We ran r2SCAN+U on orthorhombic MnKO2 in Pmc21, orthorhombic and found that its volume per atom is 13.8 Å3/atom.
We ran DFT-PBE on double perovskite Ba<sub>2</sub>LuTaO<sub>6</sub> and found that its net magnetic moment μ is 0.00 Bohr magnetons per atom.
When LiNi2MnO4 in P1 is calculated with PBE+U, the calculated smallest direct gap is 1.46 eV.
When NaPt<sub>3</sub>B in P6/mmm, #191 is calculated with anisotropic Eliashberg theory in PBEsol, the superconducting transition temperature from anisotropic Eliashberg theory is 0.0 K.
When RbKO in F-43m is calculated with DFT-HSE06, the net magnetic moment μ is 0.00 Bohr magnetons per atom.
We ran DFT-HSE06 on Re<sub>3</sub>S<sub>2</sub>Br<sub>5</sub> in R3, #146 and found that its calculated E<sub>g</sub> is 2.87 eV.
We ran DFT-PBE on LiB<sub>7</sub> in Cmmm, #65 and found that its volume per atom is 8.1 Å3/atom.
When YNiSi in P4/nmm, #129 is calculated with DFT-r2SCAN, the volume per atom is 17.7 Å3/atom.
We ran r2SCAN+rVV10 on NdTcB2O8 in P-1 and found that its volume per atom is 13.8 Å3/atom.
We ran RPBE against the same mixture on MoB<sub>3</sub>P<sub>5</sub> in P3m1, #156 (compare: mixture) and found that its E<sub>RPBE</sub>(compound) − E<sub>RPBE</sub>(competing-phase mixture) is 38 meV/atom.
We ran DFT-r2SCAN on Pt<sub>2</sub>B in Fm-3m, #225 and found that its net magnetic moment μ is 0.00 Bohr magnetons per atom.
When Mg(HSO<sub>4</sub>)<sub>2</sub>·H<sub>2</sub>O in P2/c, #13 is calculated with DD-r2SCANH, the lowest direct band-to-band transition energy minus band gap in DD-r2SCANH is 0.00 eV.
We ran r2SCAN+rVV10 on double perovskite Ba<sub>2</sub>InTaO<sub>6</sub> and found that its formation energy from the elements is -3.05 eV per atom.
When LiBaBi in P-62m, #189 is calculated with r2SCAN+rVV10, the density is 5.84 g cm⁻³, the energy above the convex hull of competing phases is 52 meV/atom and the cohesive energy of the solid is 3.11 eV per atom.
We ran DFT-HSE06 on CaMgIrH<sub>5</sub> in P4/nmm, #129 and found that its calculated E<sub>g</sub> is 1.36 eV.
When La2GeP2O2 in P-4m2 is calculated with DFT-PBE, the density is 5.24 g cm⁻³ and the cohesive energy of the solid is 5.54 eV per atom.
When Lu<sub>2</sub>Hf<sub>2</sub>BS<sub>3</sub> in P-3m1, #164 (NSP calculation) is calculated with DFT-PBE, the shear modulus of elasticity is 79 GPa and the Young modulus is 193 GPa.
We ran rev-vdW-DF2 on Zr<sub>3</sub>AlN in Cmcm, #63 and found that its volume per atom is 17.3 Å3/atom.
When NaF in P6<sub>3</sub>/mmc, #194 is calculated with DFT-HSE06, the calculated E<sub>g</sub> is 7.66 eV. As measured, NaF (Fm-3m) has a band gap of 11.5 eV (approximate value).
We ran DFT-HSE06 on Ag<sub>2</sub>HgO<sub>2</sub> in P4<sub>1</sub>2<sub>1</sub>2, #92 and found that its volume per atom is 17.2 Å3/atom. In the lab, Ag2HgO2 (P41212) shows a volume of 16.05 Å³/atom (diffraction).
When GaGe<sub>2</sub>Br<sub>4</sub>Cl<sub>3</sub> in P-1, #2 is calculated with r2SCAN+D4, the formation energy from the elements is -0.88 eV per atom.
We ran DFT-r2SCAN on C14 Laves phase Mg<sub>2</sub>Cu<sub>3</sub>Si and found that its net magnetic moment μ is 0.00 Bohr magnetons per atom.
We ran r2SCAN+rVV10 on NaBiTi<sub>2</sub>O<sub>6</sub> in R3, #146 and found that its formation energy from the elements is -2.70 eV per atom.
We ran DFT-PBE on Ti<sub>2</sub>SiO<sub>6</sub> in I4/mmm, #139 and found that its net magnetic moment μ is 0.00 Bohr magnetons per atom.